DFT results

Pt3S2O2Te2 in Cm | optPBE-vdW | formation energy -0.36 eV per atom
MoSeTe in R3m, no. 160, -3% isotropic strain within the (0001) plane | DFT-HSE06 | theoretical band gap 1.24 eV
Cu2In in Fd-3m, no. 227 | PBEsol+D3 (remark: doubtful: it includes the strain energy of another functional's geometry) | formation energy -0.05 eV per atom; vs experiment: Cu2In (η, P63/mmc): formation enthalpy = -24 kJ/mol
SrBi2O6 in P-31m, no. 162 | MACE-MPA-0 (machine-learned potential) | volume 16.8 Å³ per atom; vs experiment: volume = 15.77 Å³/atom (diffraction)
ordered Ga0.4Al0.6As in Cm, no. 8 | HSE03 (remark: without LO-TO splitting) | highest zone-center phonon 372 cm⁻¹
CaYGe2 in Amm2, no. 38 | BEEF-vdW | theoretical band gap 0.00 eV
ordered Mg0.5Hg0.5Te in P3m1, no. 156, at p = 3 GPa | DFT-HSE06 | theoretical smallest direct gap 1.203 eV
Ca2CrMoO8 in I-4m2, no. 119 | DFT-PBEsol | formation energy -2.52 eV per atom
Sc3GaO in Pm-3m, no. 221 | DFT-HSE06 | density of states within about 0.2 eV of the Fermi level 0.448 states/eV per atom
TaNbAs2P2 in P-1, no. 2 | DFT-r2SCAN | density 7.835 g/cm³ | mean distance to the nearest neighbour 2.545 Å | lattice constant a 4.843 Å | lattice constant b 6.687 Å | lattice constant c 7.028 Å | mean distance from Nb to its 11 nearest neighbours 2.803 Å
Fe6ZnSi in P4/mmm, no. 123 | DFT-r2SCAN (remark: doubtful: it relaxed to a cell whose proportions differ from the given one's by over 8%) | elastic constant C13 161.5 GPa | elastic constant C33 193.9 GPa | elastic constant C44 131.8 GPa | largest spin moment on one atom 2.625 μB | Poisson's ratio (Hill average) 0.344 | longitudinal speed of sound in a polycrystal 5.818 km/s
Au2SnSb in R-3m, no. 166, +0.75% isotropic strain within the (11-20) plane | DFT-HSE06 | density of states within about 0.2 eV of the Fermi level 0.388 states/eV per atom | mean Fermi velocity 11.12 10⁵ m/s
calcium hydride (CaH2) in Fm-3m, no. 225 | DFT-PBEsol | bulk modulus 46 GPa
Hf3ZrC4 in Pm-3m | MS-PBEl | formation energy -0.98 eV per atom
hcp MoH | r2SCAN+SOC | volume 8.7 Å³ per atom
Al3BAs4 in Pmm2, on the lattice of Al3BP4 | rMGGAC | theoretical band gap 1.31 eV
Al2PSb in R3m | DFT-HSE06 | lattice constant a 4.110 Å | lattice constant c 40.48 Å | density 3.477 g/cm³ | mean distance to the nearest neighbour 2.466 Å | shortest distance from Al to its first shell of neighbours 2.372 Å | longest distance from Al to its first shell of neighbours 2.657 Å
GaAl2N3 in P-3m1, no. 164, at p = 8 GPa | DSH | theoretical band gap 5.15 eV; vs experiment: GaAl2N3 (alloy, P63mc): band gap = 4.87 eV (film, optical transmittance and reflectance)
LaLuCu2O2S2 in P4mm, no. 99 | DFT-PBEsol | bulk modulus 99 GPa
ordered CaS0.5Se0.5 in R-3m, no. 166, +1.5% isotropic strain within the (0001) plane | DFT-r2SCAN | volume 25.2 Å³ per atom
YBiO3 in R-3, no. 148, at p = 2 GPa | DFT-r2SCAN | lowest optical phonon at the zone centre (negative if imaginary) 112.1 cm⁻¹ | mean electronic relative permittivity 4.992 | long-wavelength refractive index (mean over directions) 2.234 | birefringence (extraordinary less ordinary index) -0.069
MgVBr4 in P2/m | HSE06+D3(BJ) | magnetic moment 0.50 μB per atom
YSc2Rh3Ni3In3 in Imm2, no. 44 | DFT-r2SCAN | density of states within about 0.4 eV of the Fermi level 0.625 states/eV per atom | highest zone-centre vibration of the computed cell 243.6 cm⁻¹ | energy of mixing from ScRhNiIn and YRhNiIn in the F-43m structure 4.343 meV/atom
Zr2CS MAX phase in P63/mmc, -1.5% biaxial strain in the (10-10) plane | DFT-r2SCAN | density of states within about 0.2 eV of the Fermi level 0.202 states/eV per atom | energy relative to the unstrained cell 8.066 meV/atom | mean in-plane stress, positive in tension -5.631 GPa